Calculated properties

monoclinic Ca$_{3}$GeS$_{2}$Se$_{2}$ (space group Cm, no. 8) / DFT (r2SCAN) / calculated electronic band gap: 1.2 eV
tetragonal AsCd$_{2}$I$_{2}$Li (space group I-4m2, no. 119) / r²SCAN+rVV10 / calculated electronic band gap: 1.5 eV
HfGeAs2Te6 (space group Cm), no spin / r²SCAN+rVV10 / calculated electronic band gap: 0.3 eV
hexagonal HMgSnY (space group P-6m2, no. 187) / DFT (r2SCAN) / calculated electronic band gap: 0.6 eV
orthorhombic NaGaH$_{4}$ (sodium tetrahydrogallate) (space group Cmcm, no. 63) / hybrid DFT (HSE06) / calculated electronic band gap: 5.9 eV
SrWO4 (space group P4/nbm) / hybrid DFT (HSE06) / calculated electronic band gap: 5.5 eV
monoclinic fergusonite-type holmium niobate / hybrid DFT (HSE06) (remark: 4f levels left out) / calculated electronic band gap: 5.2 eV [measured: optical gap 4.93 eV (from a fit with excitons, not a Tauc plot, at room temperature, by diffuse reflectance, on a powder)]
hexagonal NiCN$_{2}$ (nickel carbodiimide) (space group P6$_{3}$/mmc, no. 194) / DFT (r2SCAN) / calculated electronic band gap: 1.7 eV
monoclinic F$_{2}$OTl$_{4}$ (space group C2/m, no. 12) / hybrid DFT (HSE06) / calculated electronic band gap: 1.6 eV
RbHClF (space group Ima2) / GW (G0W0@r²SCAN) / calculated electronic band gap: 8.6 eV
In3SBr7 (space group P3m1) / hybrid DFT (HSE06) / calculated electronic band gap: 3.3 eV
tetragonal KBrF$_{4}$ (potassium tetrafluorobromate(III)) (space group I4/mcm, no. 140) / hybrid DFT (HSE06) / calculated electronic band gap: 5.3 eV
rhombohedral ordered K$_{0.5}$Na$_{0.5}$NbO$_{3}$ (space group R3, no. 146) / hybrid DFT (HSE06) / calculated electronic band gap: 3.8 eV
monoclinic Br$_{4}$Hg$_{2}$O$_{5}$Sb$_{4}$ (space group C2, no. 5) / DFT (r2SCAN) / calculated electronic band gap: 2.6 eV
trigonal Nb$_{2}$Ru$_{3}$Sc (space group P-3m1, no. 164) / DFT (r2SCAN) / calculated electronic band gap: 0.0 eV
Rb2GaF7 (space group P4/mmm) / hybrid DFT (HSE06) / calculated electronic band gap: 4.7 eV
orthorhombic CdGeLi$_{2}$S$_{4}$ (space group Pmn2$_{1}$, no. 31) / G0W0 with spin-orbit coupling / calculated electronic band gap: 4.1 eV [measured: band gap 3.1 eV]
CaGa2Te4 (space group P-42m) / hybrid DFT (HSE06) / calculated electronic band gap: 1.3 eV
rhombohedral BaHgO$_{2}$ (space group R-3m, no. 166) / G0W0 with spin-orbit coupling / calculated electronic band gap: 4.6 eV
α-gallium germanium telluride / G0W0 with spin-orbit coupling / calculated electronic band gap: 1.0 eV
orthorhombic MgCN$_{2}$ (magnesium cyanamide) (space group F222, no. 22) / DFT (r2SCAN) / calculated electronic band gap: 4.2 eV
tetragonal GeMg$_{6}$N$_{2}$S (space group P4/mmm, no. 123) / hybrid DFT (HSE06) / calculated electronic band gap: 0.5 eV
rhombohedral In$_{2}$O$_{6}$Zn$_{3}$ (space group R3m, no. 160) / DFT (PBE) / calculated electronic band gap: 0.6 eV [measured: In2O6Zn3 (lamellar, wurtzite-type ZnO slabs interspersed with InO3 lamella, R-3m): band gap 2.6 eV]
monoclinic AuCsI$_{4}$O$_{12}$ (space group C2, no. 5) / DD-r²SCANH with spin-orbit coupling / calculated electronic band gap: 4.5 eV [measured: band gap 2.6 eV]
rhombohedral ZrCl$_{3}$ (zirconium trichloride) (space group R-3c, no. 167) / optB86b-vdW / calculated electronic band gap: 0.0 eV
hexagonal KSbSn (space group P6$_{3}$mc, no. 186) / r²SCAN+rVV10 / calculated electronic band gap: 0.6 eV [measured: optical gap 0.54 eV (from a Tauc plot for an indirect gap, at an unstated temperature, by diffuse reflectance)]
monoclinic As$_{4}$Ba$_{3}$CuNb (space group P2$_{1}$/m, no. 11) / hybrid DFT (HSE06) / calculated electronic band gap: 1.0 eV
vacancy-ordered double perovskite cesium tin(IV) bromide / hybrid DFT (HSE06) / calculated electronic band gap: 2.4 eV
rhombohedral F$_{4}$SSn$_{3}$ (space group R3, no. 146) / hybrid DFT (HSE06) / calculated electronic band gap: 2.8 eV
triclinic In$_{2}$MgO$_{8}$Pb$_{4}$ (space group P-1, no. 2) / hybrid DFT (HSE06) / calculated electronic band gap: 1.8 eV
tetragonal HfO$_{9}$Re$_{2}$ (space group P-4m2, no. 115) / hybrid DFT (HSE06) / calculated electronic band gap: 3.8 eV
rhombohedral Be$_{2}$P$_{2}$Se$_{6}$ (space group R-3, no. 148) / r²SCAN+rVV10 / calculated electronic band gap: 1.7 eV